Simulation summary

Compound	Symmetry	Case	Functional	Remark	Result	experiment
NiMn₂S₄	C2/m	-	HSE06	not the ground state; doubtful: it includes the strain energy of another functional's geometry	E_form -0.31 eV atom⁻¹	-
Au₃PSe₄	Pmn2₁	-	OFR2	doubtful: the gap is so narrow that the bands may be crossed or inverted	theoretical minimum direct energy gap 0.364 eV	-
LaCeCu₂Si₂	P3̄m1	-	HSE06	-	DOS within ~0.2 eV of E_F 0.255 states/eV per atom; degree of spin polarisation around E_F 19.65 %; largest atomic spin magnetic moment 0.971 μ_B	-
AgFe₂GaTe₄	P1	-	HSE06	not the ground state	net spin moment 1.00 μ_B/atom	-
BaTa2Sb2O11	Cm	-	SevenNet-0 (machine-learned potential)	-	mean atomic volume 17.3 Å³/atom	-
Mo₃Pt₄Co	Cmm2	-	HSE06	-	theoretical band gap 0.00 eV	-
LiNbRhTl	F4̄3m	-	optB88-vdW	-	hole conductivity effective mass (directional harmonic mean) 0.300 m_0; Voigt–Reuss–Hill shear modulus 49.22 GPa; Young's modulus E in the Hill approximation 131.8 GPa; c11 175.9 GPa; c12 116.1 GPa	-
CrP₂	P6̄m2	-	PBEsol	-	c44 99.17 GPa; ν_VRH 0.271; longitudinal acoustic velocity (polycrystalline average) 7.528 km/s; speed of sound (shear waves, polycrystal) 4.222 km/s; Debye temperature derived from elastic moduli 581.2 K	-
Hf5AlC2	P-6m2	-	optB88-vdW	doubtful: it includes the strain energy of another functional's geometry	E_form -0.65 eV atom⁻¹	-
Y3Au2Ag3	P-62m	+3% uniaxial strain along [11-20]	LDA	-	DOS within ~0.2 eV of E_F 0.599 states/eV per atom	-
TiNb₂Mo	Immm	-	r2SCAN	-	mean atomic volume 17.1 Å³/atom	-
V₂O₅	C2/c	same cell size and shape as Ta₂O₅	GLLB-SC	-	theoretical minimum direct energy gap 2.743 eV	unstrained V2O5 (Pmmn): smallest direct gap = 2.3 eV (powder, diffuse reflectance)
ZrIn₂Ga	I4/mmm	-	r2SCAN	-	mean atomic volume 20.6 Å³/atom	-
Rb₂O	I4₁/amd	-	PBEsol	-	theoretical band gap 0.00 eV	-
TiRuNi3In3	Amm2	-	PBEsol	-	E_form -0.21 eV atom⁻¹	-
Fr₂TeCl₆	Fm3̄m	+2.4% (110) biaxial strain	HSE06	-	mean atomic volume 36.9 Å³/atom	-
WSn₂S₄Se₂	P3m1	-	HSE06+D3(BJ)	doubtful: the gap is so narrow that the bands may be crossed or inverted	theoretical minimum direct energy gap 1.056 eV	-
Ni₇Sn	P6̄m2	same cell size and shape as Ni₇Ge	LDA	-	net spin moment 0.18 μ_B/atom	-
UAg₂	Cmcm	-	SevenNet-0 (machine-learned potential)	-	lowest Γ-point phonon frequency excluding acoustic modes (imaginary reported as negative) 35.05 cm-1	-
ordered W₀.₂₅Mo₀.₇₅O₂	Immm	same cell size and shape as WTi₃O₈	PBEsol+DMFT	-	largest lasting magnetic moment of any d shell in the paramagnetic regime 0.773 μ_B; largest instantaneous d-electron local moment 1.806 μ_B; m*/m_band 1.643	-
Sc₄SiTe₃	Pm3̄m	-	r2SCAN	-	mean atomic volume 24.3 Å³/atom	-
In₅Au₂SnSb	Imm2	-	PET-OMat-S (machine-learned potential)	doubtful: it relaxed to a cell whose proportions differ from the given one's by over 8%	E_form -0.12 eV atom⁻¹	-
MgCdSSe	R3m	[0001] axis strained uniaxially by +1.5%	DD-r²SCANH	-	theoretical band gap 2.82 eV	-
Ba₂IrCuZn₄	Amm2	-	r2SCAN	-	mean atomic volume 22.8 Å³/atom	-
IrBiTe	Pmn2₁	-	r2SCAN	-	K_0 113 GPa	-
ordered GeTe₀.₅Se₀.₅	P4/mmm	[110] axis strained uniaxially by +1%	r²SCAN+rVV10	-	cell parameter a 4.108 angstrom; c 5.782 angstrom; calculated density 5.989 g/cm3; average nearest-neighbor distance ⟨d_NN⟩ 2.890 angstrom; distance from tellurium to the closest atom in its first coordination shell 2.890 angstrom; first-shell Te bond distance (max.) 2.919 angstrom	-
La₆Sb₃PSe₂	C2/m	same cell size and shape as La₆As₃PSe₂	MACE-MPA-0 (machine-learned potential)	-	K_0 84 GPa	-
MgIn₂HfO₆	R3̄	same cell size and shape as MgLa₂HfO₆	LDA	-	theoretical band gap 1.70 eV	-
BaMgZnBi₂	Cmc2₁	-	r2SCAN	-	DOS within ~0.2 eV of E_F 0.036 states/eV per atom	-
MgHf₂Ni₄Al	P3̄m1	+1% (101̄0) biaxial strain	r2SCAN	-	c 8.030 angstrom; calculated density 9.095 g/cm3; average nearest-neighbor distance ⟨d_NN⟩ 2.512 angstrom; distance from nickel to the closest atom in its first coordination shell 2.452 angstrom; first-shell Ni bond distance (max.) 2.821 angstrom; strain perpendicular to the (101̄0) plane -0.958 %	-
In₄TeSe₂S	P3m1	-	HSE06@PBE	-	theoretical band gap 0.84 eV	-
ordered BeS₀.₅Se₀.₅	I4̄2d	-	HSE06	-	theoretical minimum direct energy gap 3.691 eV; hole conductivity effective mass (directional harmonic mean) 0.545 m_0	-